Simulation summary

Hf2STe3 in P-3m1, trigonal; MACE-MPA-0+D3(BJ) (machine-learned potential); volume 27.5 Å³/atom
AuBiO2 (gold bismuth oxide) in P2_1/m, monoclinic; hybrid DFT (HSE06); volume 17.8 Å³/atom
ScCuSe2 (scandium copper selenide) in P3m1, trigonal; r2SCAN+D3(BJ)-ATM; volume 20.6 Å³/atom
CsLiCdTe2 (cesium lithium cadmium telluride) in I-4m2, tetragonal; DFT (LDA); volume 31.1 Å³/atom
Sc5SiTe4 in I4/m; PET-OMat-S (machine-learned potential); volume 24.8 Å³/atom
diyttrium carbide electride in R-3m, rhombohedral; DFT (PBEsol); volume 22.2 Å³/atom; vs measured: volume = 22.71 Å³/atom (diffraction)
Ag2ZnAlTe4 (silver zinc aluminum telluride) in C2, monoclinic; r2SCAN+D4; volume 29.9 Å³/atom
intermetallic Cu3Au2Sn in C2, monoclinic; DFT (r2SCAN); volume 15.4 Å³/atom
La2Cu4AsP2 in C222_1, orthorhombic; PET-OMat-S (machine-learned potential); volume 18.4 Å³/atom
GeC2N4 in Pn-3m, cubic; TPSS; volume 23.8 Å³/atom
intermetallic Y3Zn2Ga in P4/mmm, tetragonal; PET-OMAD-S (machine-learned potential); volume 21.8 Å³/atom
Cu2HgSiS2Se2 in P1; DFT (PBEsol); volume 20.5 Å³/atom